{"compound": "ZnO", "space_group": "R3m", "lab value": "ZnO (P63mc): highest zone-centre phonon 552 cm⁻¹ (the silent B1 mode, at 10 K, by inelastic neutron scattering, on a single crystal)", "method": "DFT (r2SCAN)", "remark": "without LO-TO splitting", "highest zone-center phonon [cm-1]": 557}
{"compound": "ScNi4Zn", "space_group": "F-43m", "method": "DFT (r2SCAN)", "volume [Å³/atom]": 12.5}
{"compound": "ScHf2B6", "space_group": "P6/mmm", "method": "hybrid DFT (HSE06)", "density of states within about 0.2 eV of the Fermi level [states/eV per atom]": 0.135}
{"compound": "AgGaSSe", "space_group": "#12", "system": "constrained to the InGaSSe lattice", "lab value": "AgGaSSe (alloy, I-42d): band gap 2.33 eV (nanostructure, UV-vis absorption edge extrapolation)", "method": "DFT (r2SCAN)", "calculated band gap [eV]": 0.00}
{"compound": "IrAlS", "space_group": "Pmn21", "method": "DFT (PBEsol)", "bulk modulus [GPa]": 153}
{"compound": "Ag", "space_group": "Fm-3m", "lab value": "volume 17.05 Å³/atom (293 K, diffraction)", "method": "PET-MAD-S 1.6 (machine-learned potential)", "volume [Å³/atom]": 17.5}
{"compound": "TlBiF4", "space_group": "#166", "method": "HSE06+BSE", "refractive index at 589 nm with excitons": 2.084}
{"compound": "Cu2GaSbSe4", "space_group": "I-42m", "method": "DFT-LDA", "volume [Å³/atom]": 23.1}
{"compound": "LiCuAl2Se4", "space_group": "#121", "method": "PET-OMat-S (machine-learned potential)", "volume [Å³/atom]": 22.6}
{"compound": "Ba4H4At3I", "space_group": "#107", "method": "TASK", "calculated smallest direct gap [eV]": 4.274}
{"compound": "CdO", "space_group": "#225", "system": "under uniaxial strain of -2.4% in the [001] direction", "lab value": "unstrained CdO (Fm-3m): volume 12.95 Å³/atom (diffraction)", "method": "hybrid DFT (HSE06)", "volume [Å³/atom]": 12.9}
{"compound": "InGa5Te3Se3", "space_group": "#8", "method": "rVV10", "lowest optical phonon at the zone centre (negative if imaginary) [cm⁻¹]": 40.59}
{"compound": "vacancy-ordered double perovskite Rb2PtI6", "lab value": "band gap 1.33 eV (powder)", "method": "HSE06@PBE", "calculated band gap [eV]": 0.97}
{"compound": "BaCdTiSe4", "space_group": "P4/nbm", "method": "DFT (r2SCAN)", "density [g/cm³]": 4.532, "mean distance to the nearest neighbour [Å]": 2.589, "lattice constant a [Å]": 8.338, "lattice constant c [Å]": 6.466, "mean distance from the Cd site to its 4 nearest neighbours [Å]": 2.652}
{"compound": "spinel Hf3N4", "lab value": "Hf3N4 (cubic Th3P4 type, I-43d): band gap 1.8 eV (nearly direct; spectroscopy combined with theory, soft X-ray spectroscopy)", "method": "evGW@r²SCAN", "calculated smallest direct gap [eV]": 1.854}
{"compound": "SrCoAl6", "space_group": "P4/mmm", "method": "hybrid DFT (HSE06)", "calculated band gap [eV]": 0.00}
{"compound": "SiS2", "space_group": "#154", "lab value": "SiS2 (bulk chain structure of edge-sharing tetrahedra, Ibam): highest zone-centre phonon 630 cm⁻¹ (Raman)", "method": "HISS", "remark": "without LO-TO splitting", "highest zone-center phonon [cm-1]": 574}
{"compound": "Rb2NaAuO", "space_group": "#123", "method": "vdW-DF3-opt2", "remark": "doubtful; without LO-TO splitting", "highest zone-center phonon [cm-1]": 411}
{"compound": "C3Ge2Si", "space_group": "#156", "method": "DFT (r2SCAN)", "formation energy [eV/atom]": 0.10}
{"compound": "ilmenite-type MgGeO3", "space_group": "R-3", "lab value": "volume 9.67 Å³/atom (diffraction)", "method": "hybrid DFT (HSE06)", "volume [Å³/atom]": 9.7}
{"compound": "1T-NbTe2", "lab value": "NbTe2 (C2/m): density 7.6 g/cm³; NbTe2 (P-3m1): a = 3.66 Å (nanostructure)", "method": "r²SCAN+D3(BJ)", "lattice constant a [Å]": 3.686, "lattice constant c [Å]": 6.867, "density [g/cm³]": 7.154, "mean distance to the nearest neighbour [Å]": 2.796, "mean distance from Te to its 3 nearest neighbours [Å]": 2.796}
{"compound": "BaAl2PtAu", "space_group": "I4mm", "method": "optB88-vdW", "density of states within about 0.2 eV of the Fermi level [states/eV per atom]": 0.580}
{"compound": "HfPt2S6", "space_group": "#148", "method": "r²SCAN+D3(BJ)", "volume [Å³/atom]": 20.4}
{"compound": "V6PtAl", "space_group": "#200", "method": "hybrid DFT (HSE06)", "remark": "without LO-TO splitting", "highest zone-center phonon [cm-1]": 366}
{"compound": "cubic Laves phase LaMg2", "method": "DFT (r2SCAN)", "density of states within about 0.2 eV of the Fermi level [states/eV per atom]": 0.831}
{"compound": "LaRu2Si2N", "space_group": "#139", "system": "under uniaxial strain of +3% in the [110] direction", "method": "HSE12s", "calculated band gap [eV]": 0.00}
{"compound": "SrCaNI", "space_group": "#187", "method": "PET-OMat-S (machine-learned potential)", "lowest optical phonon at the zone centre (negative if imaginary) [cm⁻¹]": 44.51, "mean lattice thermal conductivity at 300 K [W/(m K)]": 2.237, "lattice thermal conductivity across the c axis at 300 K [W/(m K)]": 2.703, "lattice thermal conductivity along the c axis at 300 K [W/(m K)]": 1.304, "mean lattice thermal conductivity at 300 K with a single isotope of each element [W/(m K)]": 2.239}
{"compound": "BaRhO6I", "space_group": "#149", "system": "+6.75% shear, axes [11-20] and [0001]", "method": "DFT (r2SCAN)", "remark": "without LO-TO splitting", "highest zone-center phonon [cm-1]": 678}
{"compound": "TiNb3C2P2", "space_group": "P3m1", "method": "optPBE-vdW", "volume [Å³/atom]": 13.6}
{"compound": "Ti3Ru2Ga", "space_group": "#123", "method": "hybrid DFT (HSE06)", "calculated band gap [eV]": 0.00}
{"compound": "K2TlInI4", "space_group": "#10", "method": "MACE-MPA-0 (machine-learned potential)", "bulk modulus [GPa]": 13}
{"compound": "ordered AlP0.75As0.25", "space_group": "#25", "method": "hybrid DFT (HSE06)", "calculated band gap [eV]": 2.04}